Calculated properties

Within PBE, I incorporated on the Se sublattice in LaNaOSe (R3m) (1 in 13) is found to have a theoretical max. energy gap near E<sub>F</sub> of 1.887 eV and a theoretical occupied-unoccupied gap of 0.000 eV.

Within r2SCAN, SnSiO<sub>4</sub> (P2<sub>1</sub>) is found to have a theoretical max. energy gap near E<sub>F</sub> of 3.126 eV and a theoretical occupied-unoccupied gap of 3.126 eV.

Measurements on WSSe (P3m1) find an optical gap of 1.84 eV (film, 1 layer, photoluminescence band centre). A neutral Se-on-S antisite in WSSe (P-6m2) (24-atom cell) was studied in PBE0, where its theoretical max. energy gap near E<sub>F</sub> equals 2.094 eV and its theoretical occupied-unoccupied gap equals 2.094 eV.

Within HSE06, a neutral S interstitial in SnPb<sub>2</sub>S<sub>2</sub>Te (P3m1) (24-atom cell) is found to have a theoretical max. energy gap near E<sub>F</sub> of 0.584 eV and a theoretical occupied-unoccupied gap of 0.584 eV.

A neutral Se vacancy (site 6 of 6) in Ga<sub>3</sub>InTeSe<sub>3</sub> (P1) (32-atom cell) was studied in HSE06@PBE, where its theoretical max. energy gap near E<sub>F</sub> equals 0.674 eV and its theoretical occupied-unoccupied gap equals 0.674 eV.

A neutral S vacancy (site 2 of 5) in Cd7S5Te2 (R3m) (42-atom cell) was studied in HSE06, where its theoretical max. energy gap near E<sub>F</sub> equals 0.584 eV and its theoretical occupied-unoccupied gap equals 0.584 eV.

A neutral O vacancy (site 2 of 4) in Sn<sub>2</sub>GeSiO<sub>8</sub> (Cmm2) (24-atom cell) was studied in PBE0@PBE, where its theoretical max. energy gap near E<sub>F</sub> equals 3.243 eV and its theoretical occupied-unoccupied gap equals 3.243 eV.

Ge2As2Te5 (P-3m1) was studied in r2SCAN, where its theoretical max. energy gap near E<sub>F</sub> equals 0.274 eV and its theoretical occupied-unoccupied gap equals 0.274 eV.

Within HSE06@PBE, the neutral O interstitial in Bi<sub>3</sub>SbSTe<sub>5</sub> (P1) (30-atom cell) is found to have a theoretical max. energy gap near E<sub>F</sub> of 0.599 eV and a theoretical occupied-unoccupied gap of 0.599 eV.

Within HSE06, Cd incorporated on the Ga sublattice (next to 1 Ga and 3 S) in Ga<sub>2</sub>SeS (P-6m2) (1 in 16) is found to have a theoretical max. energy gap near E<sub>F</sub> of 1.488 eV and a theoretical occupied-unoccupied gap of 0.000 eV.

A neutral Pb vacancy (site 1 of 2) in Pb<sub>2</sub>MoWO<sub>8</sub> (lead molybdenum tungsten oxide) (I-4) (24-atom cell) was studied in HSE06@PBE, where its theoretical max. energy gap near E<sub>F</sub> equals 2.940 eV and its theoretical occupied-unoccupied gap equals 1.146 eV.

Within PBE, a neutral O vacancy (site 2 of 4) in LaYNb<sub>2</sub>O<sub>8</sub> (lanthanum yttrium niobium oxide) (C2) (24-atom cell) is found to have a theoretical max. energy gap near E<sub>F</sub> of 2.541 eV and a theoretical occupied-unoccupied gap of 0.878 eV.

Measurements on Na3Bi (monolayer (single triple layer), (001) oriented, P63/mmc) find a band gap of 0.44 eV (monolayer, film, 5 K, scanning tunnelling spectroscopy). Sb incorporated on the Bi sublattice in Na<sub>3</sub>Bi intermetallic (Fm-3m) (1 in 8) was studied in HSE06+D3(BJ), where its theoretical max. energy gap near E<sub>F</sub> equals 0.222 eV and its theoretical occupied-unoccupied gap equals 0.222 eV.

Experiment gives NaBr (Fm-3m) a band gap of 7.5 eV (rock-salt, approximate). NaCl-type NaBr was studied in HSE06@PBE, where its theoretical max. energy gap near E<sub>F</sub> equals 5.312 eV and its theoretical occupied-unoccupied gap equals 5.312 eV.

Experimentally, undoped SiO2 (quartz, P3121) has a band gap of 9.0 eV (approximate). Within HSE06@PBE, a neutral O interstitial in α-cristobalite SiO<sub>2</sub> (P4<sub>1</sub>2<sub>1</sub>2) (24-atom cell) is found to have a theoretical max. energy gap near E<sub>F</sub> of 6.859 eV and a theoretical occupied-unoccupied gap of 6.859 eV.

A neutral C vacancy (site 2 of 2) in HfC (hafnium carbide) (P6<sub>3</sub>mc) (32-atom cell) was studied in PBEsol (remark: doubtful: the moment doesn't fit the electron count, so bands are partly filled on this k-mesh), where its theoretical max. energy gap near E<sub>F</sub> equals 0.707 eV and its theoretical occupied-unoccupied gap equals 0.000 eV.

CdZn5Te6 (P1) was studied in HSE06@PBE, where its theoretical max. energy gap near E<sub>F</sub> equals 1.831 eV and its theoretical occupied-unoccupied gap equals 1.831 eV.

In the lab, undoped La2O3 (P-3m1) shows a band gap of 5.4 eV (single crystal, optical absorption edge). Within HSE06, P incorporated on the O sublattice (4-fold site) in A-type La<sub>2</sub>O<sub>3</sub> (1 in 18) is found to have a theoretical max. energy gap near E<sub>F</sub> of 2.832 eV, a theoretical occupied-unoccupied gap of 0.000 eV, a total magnetization of the cell of 1 μB and a largest local spin magnetic moment μ<sub>spin</sub> of 0.505 μB.

As measured, undoped GaN (P63mc) has a band gap of 3.34 eV. Within PBE, O substituting for N in wurtzite GaN (P63mc) (under +2% of biaxial strain in the (0001) plane, 4.17% O) is found to have a theoretical max. energy gap near E<sub>F</sub> of 1.561 eV and a theoretical occupied-unoccupied gap of 0.000 eV.

Experimentally, undoped SiC (2H, P63mc) has a band gap of 3.2 eV. Within GFN1-xTB (tight binding), Ga incorporated on the Si sublattice in 2H-SiC (under -0.75% of biaxial strain in the (0001) plane, 1 in 18) is found to have a theoretical max. energy gap near E<sub>F</sub> of 2.208 eV and a theoretical occupied-unoccupied gap of 0.000 eV.

In experiments on undoped Si (diamond structure, Fd-3m), the band gap is 1.12 eV. A neutral Si interstitial in diamond cubic Si (54-atom cell) was studied in HSE03 (remark: doubtful: the step to a band edge, which was taken from another method's bands, may not hold here), where its theoretical max. energy gap near E<sub>F</sub> equals 0.816 eV and its theoretical occupied-unoccupied gap equals 0.000 eV.

Ba<sub>2</sub>GaTaO<sub>6</sub> (barium gallium tantalum oxide) (Fm-3m) was studied in r2SCAN, where its theoretical max. energy gap near E<sub>F</sub> equals 4.417 eV and its theoretical occupied-unoccupied gap equals 4.417 eV.

In the lab, undoped BeSe (F-43m) shows a band gap of 4.2 eV. Within r2SCAN+D3(BJ), a neutral Se vacancy in zinc-blende BeSe (F-43m) (54-atom cell) is found to have a theoretical max. energy gap near E<sub>F</sub> of 2.380 eV and a theoretical occupied-unoccupied gap of 2.380 eV.

Within PBEsol, a neutral Sn vacancy in HfSnO<sub>4</sub> (hafnium tin oxide) (Cmmm) (under +3% of biaxial strain in the (001) plane ({001} on the underlying tetragonal axes), 24-atom cell) is found to have a theoretical max. energy gap near E<sub>F</sub> of 2.449 eV and a theoretical occupied-unoccupied gap of 0.000 eV.

Within HSE06, a neutral F interstitial in spinel ZnIn2O4 (Fd-3m) (28-atom cell) (remark: doubtful) is found to have a theoretical max. energy gap near E<sub>F</sub> of 2.633 eV, a total magnetization of the cell of 0.000 μB and a largest local spin magnetic moment μ<sub>spin</sub> of 0.000 μB.

Within HSE06@PBE, a neutral Zr-on-Ge antisite (site 2 of 2) in ZrHfGe<sub>2</sub>O<sub>8</sub> (I-4) (24-atom cell) is found to have a theoretical max. energy gap near E<sub>F</sub> of 5.934 eV and a theoretical occupied-unoccupied gap of 5.934 eV.

Within HSE06@PBE, a neutral B-on-Ga antisite (site 1 of 2) in Ga2BP3 (Cc) (36-atom cell) is found to have a theoretical max. energy gap near E<sub>F</sub> of 1.713 eV and a theoretical occupied-unoccupied gap of 1.713 eV.

Within HSE06, Ga<sub>3</sub>Al<sub>4</sub>P<sub>7</sub> (gallium aluminum phosphide) (R3m) is found to have a theoretical max. energy gap near E<sub>F</sub> of 2.244 eV and a theoretical occupied-unoccupied gap of 2.244 eV.

Mg<sub>5</sub>ZnO<sub>6</sub> (magnesium zinc oxide) (C2/m) was studied in HSE06, where its theoretical max. energy gap near E<sub>F</sub> equals 5.598 eV and its theoretical occupied-unoccupied gap equals 5.598 eV.

Bi substituting for Sb (site 3 of 4) in Ge2Sb4SeTe7 (P1) (1 in 8) was studied in rVV10, where its theoretical max. energy gap near E<sub>F</sub> equals 0.301 eV and its theoretical occupied-unoccupied gap equals 0.301 eV.

Within PBEsol, ZnCd<sub>2</sub>S<sub>2</sub>Se (P3m1) is found to have a theoretical max. energy gap near E<sub>F</sub> of 0.609 eV and a theoretical occupied-unoccupied gap of 0.609 eV.

Within SCAN, C substituting for N (site 4 of 8) in GeSi2N4 (Pm) (12.5% C) is found to have a theoretical max. energy gap near E<sub>F</sub> of 1.958 eV and a theoretical occupied-unoccupied gap of 0.732 eV.